First-principles data

formula  space group  case  theory  remark  mean atomic volume [A^3/atom]  observed
ScSbSe₃  P2₁/m, No. 11  -2% uniaxial strain parallel to [100]  r2SCAN+D3(BJ)  -  26  -
magnetite (Fe3O4)  Fd-3m  at 15 GPa  DFT-PBEsol  doubtful: the run may have ended in a false, metastable or unconverged electronic or spin state  9  Fe3O4 (Fd-3m) at ambient pressure: volume = 10.60 Å³/atom (298 K, diffraction)